Compound; Space group; Case; Method; Remark; Result; measured
KCs2P; Fm-3m, cubic; -; GGA-PBEsol; -; E_f -0.1 eV per atom; -
CdHg3S3Se; R3m, rhombohedral; -; WC; doubtful: it includes the strain energy of another functional's geometry; E_f -0.3 eV per atom; -
Re3Si4; I4/mmm, tetragonal; at 8 GPa; AM05; -; electronic DOS in a window of about ±0.2 eV centered on the Fermi energy 0.381 states/eV per atom; -
CrAu2Pd; P4/mmm, tetragonal; -; GGA-PBEsol; -; softest optical mode frequency at q = 0 (negative if unstable) 101.3 cm-1; -
Be2CdZn2S5; R3m, rhombohedral; -; GGA-PBEsol; -; E_f -0.8 eV per atom; -
orthorhombic lanthanum gallate; -; +1.2% shear strain between [100] and [010]; HSE06+BSE; -; n at 589 nm including e–h interaction 2.165; -
InAl2P2Sb; Imm2, orthorhombic; -; revPBE0; -; volume per atom 25 Å3/atom; -
CaMgPCl; R-3m; -; r2SCAN+D3(BJ); -; electron effective mass 0.45 m0; -
La6Cu3Ni; Amm2, orthorhombic; +1% uniaxial strain along [010]; AM05; -; calculated VBM–CBM gap 0.0 eV; -
GaAl4BAs6; Cm; -; GFN1-xTB (tight binding); -; bulk modulus 73 GPa; -
MgAgP; P4/nmm, tetragonal; -; r²SCAN; -; bulk modulus 86 GPa; -
Sr2SnO2SeS; Cm, monoclinic; +0.5% biaxial strain in the (100) plane; r²SCAN; -; "longest center-to-vertex distance in the Sn coordination polyhedron 1.984 angstrom; strain along the (100) plane normal -0.350 %"; -
In3AlAs2Sb2; P3m1; -; DFT-LDA; -; E_f -0.2 eV per atom; -
Ti4PAsBi2; P2/m; -; HSE; -; E_f -0.7 eV per atom; -
SnCdSe2; P-4m2, tetragonal; -; vdW-DF-C09; -; E_f -0.3 eV per atom; -
rhombohedral Al4C3; R-3m; -2% biaxial strain in the (10-10) plane; r²SCAN; -; volume per atom 11 Å3/atom; unstrained Al4C3 (R-3m): volume 11.42 Å³/atom (diffraction)
CaYRh2; Fm-3m; -; PBEsol+DMFT; -; calculated VBM–CBM gap 0.0 eV; -
Ca2AuN; R3m; -; PET-MAD-S 1.6 (machine-learned potential); -; volume per atom 20 Å3/atom; Ca2AuN (Cmcm): volume 19.89 Å³/atom (diffraction)
ZnNbF6; P312, trigonal; at 5 GPa; DFT-LDA; -; volume per atom 11 Å3/atom; -
HfZrTa2V4Ge4; I4mm, tetragonal; -; vdW-DF2; doubtful: it includes the strain energy of another functional's geometry; E_f -0.2 eV per atom; -
Be2ZnHgSe4; I-4, tetragonal; -; GGA-PBEsol; -; "direction-averaged hole mass mh (harmonic mean) 0.284 m0; GH 33.27 GPa; E_VRH 85.77 GPa; elastic modulus C11 100.7 GPa; elastic modulus C12 54.61 GPa"; -
Ta4Ti3; P6/mmm; -; r2SCAN+rVV10; -; electronic DOS in a window of about ±0.2 eV centered on the Fermi energy 1.577 states/eV per atom; -
CaLaMg4; Immm; -; r²SCAN; -; volume per atom 29 Å3/atom; -
rhombohedral graphite (C); R-3m; at 4.5 GPa; r2SCAN+rVV10; -; softest optical mode frequency at q = 0 (negative if unstable) 870.7 cm-1; -